Computed values

We ran DFT-HSE06 on CsHO (space group Cmc2_1) (in the unit cell of FrHO) and found that its calculated smallest valence-to-conduction band gap at the same k-point is 5.119 eV.
We ran LC-ωPBE on Sr3V2O8 (space group R-3m) (+3% biaxial strain in the (10-10) plane, other dimensions held) and found that its calculated smallest valence-to-conduction band gap at the same k-point is 10.97 eV. When unstrained Sr3V2O8 (R-3m) is measured, the optical gap is 3.75 eV (powder, diffuse reflectance edge).